DFT results

1. GaCu2BS4 [I-4]: hybrid DFT (HSE06) computed direct gap E_g^dir 3.10 eV, computed band-gap energy (incl. SOC) 3.10 eV, ρ 4.23 g/cm3, E_compound − E_competing phases 9 meV atom⁻¹
2. MnSnB2O6 [R-3]: r2SCAN+U ρ 4.77 g/cm3, E_compound − E_competing phases -22 meV atom⁻¹; vs experimental value: density 4.81 g/cm³ (tusionite)
3. Cu3PSe2S2 [Pmn21]: DFT (r2SCAN) (remark: without LO-TO splitting) highest-frequency Γ mode without LO–TO splitting 429 cm⁻¹
4. PdTa(001) surface [P4/nmm]: DFT (r2SCAN) surface energy 1.95 J/m²
5. Mg10BaLi2(101) surface [Fmmm]: DFT (r2SCAN) E_vac − E_F 3.24 eV
6. rhombohedral cuprous ferrite: Boltzmann equation in the hybrid HSE06 (remark: without scattering by spins) anisotropy factor κ_lat(max)/κ_lat(min) at T = 300 K from the BTE with the HSE06 hybrid functional 2.03, HSE06 Boltzmann-transport lattice thermal conductivity κ_l along the poorest-conducting direction at 300 K 17.87 W/(m K), directionally averaged HSE06 κ_L at 300 K 24.0 W/(m K); vs experimental value: thermal conductivity 6 W/(m K) (304 K)
7. GeSiTe3 [P21/c], temperature: 300: r2SCAN+D4 κ_ph ∥ c (300 K, BTE, r2SCAN) 1.03 W/(m K)
8. GaPd3Lu2(11-20) surface [P-3m1]: DFT (r2SCAN) surface energy 1.12 J/m²
9. Ru2W [I41/amd]: r2SCAN+rVV10 ρ 15.03 g/cm3, E_compound − E_competing phases 57 meV atom⁻¹, cohesion energy 7.25 eV atom⁻¹, DOS(E_F) 0.71 per eV per atom
10. Bi4Na2O7 [C2/c]: Meep, on r2SCAN+rVV10 with the gap of HSE06 flat-lens zone efficiency η under 633 nm illumination 34.5 %
11. In4Y4O11 [P1]: r2SCAN+rVV10 modulus of rigidity 61 GPa, Young modulus 161 GPa
12. Pb2ZnBeAs4 [I-4]: DFT (r2SCAN) κ-weighted median phonon MFP (r2SCAN, BTE, 300 K) 230.8 nm, Γ_4ph/Γ_total of heat-carrying phonons at 300 K (r2SCAN, BTE) 10.7 %
13. InLaO [P4/nmm], temperature: 300: DFT (r2SCAN) Γ_4ph/Γ_total of heat-carrying phonons at 300 K (r2SCAN, BTE) 14.2 %, κ-weighted median phonon MFP (r2SCAN, BTE, 300 K) 3.4 nm
14. Mg2TiO4 [P4122]: hybrid DFT (HSE06) computed E_g 5.24 eV
15. Ni3Hf3Sb4 [I-43d]: Boltzmann equation in the hybrid HSE06 κ_C/(κ_P + κ_C) at 300 K (phonon BTE, HSE06) 6.30 %, anisotropy factor κ_lat(max)/κ_lat(min) at T = 300 K from the BTE with the HSE06 hybrid functional 1.00, HSE06 Boltzmann-transport lattice thermal conductivity κ_l along the poorest-conducting direction at 300 K 3.30 W/(m K), HSE06 average phonon linewidth-to-frequency ratio at 300 K 0.9 %, directionally averaged HSE06 κ_L at 300 K 3.3 W/(m K); vs experimental value: thermal conductivity 2.7 W/(m K) (polycrystal, 295 K, measured total thermal conductivity)
16. Ge5As2Te8 [P-3m1]: r2SCAN+D4 volume per atom 26.9 Å^3/atom
17. kesterite SnBeCu2Se4: AMSET without the carriers' screening of phonons (r2SCAN's bands fitted to HSE06's, with spin-orbit coupling) n-type carrier mobility at 600 K computed with AMSET 259 cm2/V·s, AMSET thermopower at n = 10¹⁹ cm⁻³ and T = 600 K -237 μV/K, AMSET-calculated n-type mobility at 600 K along the axis with the second-highest mobility 276 cm2/V·s, intrinsic electron–polar-phonon scattering rate at 600 K 27.2 per ps, relative contribution of polar optical phonons to electron scattering in the pure crystal at 600 K 91 %, electrical conductivity at an electron concentration of 10¹⁹ cm⁻³ and 600 K (AMSET) 243 S/cm
18. Nb3Ge2 [P4/mbm]: DFT (r2SCAN) volume per atom 16.7 Å^3/atom
19. Pd4CaP2 [P42/mnm]: DFT (r2SCAN) volume per atom 16.0 Å^3/atom
20. Bi3SbO7 [P-1]: hybrid DFT (HSE06) minimum direct CB1–CB2 splitting near the CBM (HSE06, up to 5 eV) 0.20 eV, heavier-carrier mean m* from HSE06 3.09 m0, heavier-to-lighter carrier ratio of average effective masses (HSE06) 3.13
21. hexagonal GaYO3 [P63cm]: strained cells' stresses (r2SCAN) longitudinal modulus used as AMSET input 281 GPa
22. YRh [Cmcm]: r2SCAN+rVV10 total magnetic moment per atom 0.00 μB per atom
23. LaRu2Al2B [P4/mmm]: DFT (r2SCAN) ρ 6.68 g/cm3, E_compound − E_competing phases -29 meV atom⁻¹, cohesion energy 5.67 eV atom⁻¹, DOS(E_F) 0.32 per eV per atom
24. lithium chloride [P63mc]: strained cells' stresses (r2SCAN+rVV10) longitudinal modulus used as AMSET input 40 GPa
25. AlZnON [Pca21]: r2SCAN+rVV10 total magnetic moment per atom 0.00 μB per atom
26. HfV2O6 [P42/mnm]: a symmetry test for piezoelectricity maximum piezoelectric energy-harvesting FOM (e31,f)²/(ε_0ε_r) 0.0 GPa, hydrostatic piezoelectric strain constant 0.0 pC/N, largest shear component of the piezoelectric tensor d_ij 0.0 pC/N, maximum thickness-shear electromechanical coupling coefficient k² 0.0 %
27. PtMgCa [Pnma]: DFT (r2SCAN) total magnetic moment per atom 0.00 μB per atom
28. CuAu-ordered CuGaS2 [P-4m2]: AMSET without the carriers' screening of phonons (r2SCAN's bands fitted to HSE06's, with spin-orbit coupling) relative contribution of polar optical phonons to electron scattering in the pure crystal at 600 K 94 %, best-to-worst-axis S²σ ratio at 600 K from AMSET, at the electron concentration that maximizes the best-axis S²σ 1.2, AMSET power factor at 600 K and optimal electron doping along the most favourable axis 6.4 μW/(cm K²), electrical conductivity at an electron concentration of 10¹⁹ cm⁻³ and 600 K (AMSET) 150 S/cm, electron mobility at n = 10¹⁹ cm⁻³ and 600 K (AMSET) 94 cm2/V·s
29. W2Ta5 [I4/mmm], spin-orbit: if heavy: the Boltzmann equation for a metal (r2SCAN, scaled by Ziman's formula, with PBEsol's spin-orbit correction) Ziman resistivity ρ_e-ph at T = 77 K (r²SCAN plus SOC correction, if any) 2.59 μΩ·cm
30. barium tetratitanate [Pmmn]: DFT (r2SCAN) computed E_g 3.23 eV; vs experimental value: band gap 3.7 eV
31. ordered InAs0.25P0.75 [Amm2]: B3LYP computed direct gap E_g^dir 0.92 eV, computed band-gap energy (incl. SOC) 0.86 eV, ρ 4.73 g/cm3, E_compound − E_competing phases 6 meV atom⁻¹
32. magnesium boron nitride [P63cm]: hybrid DFT (HSE06) E_f -0.90 eV atom⁻¹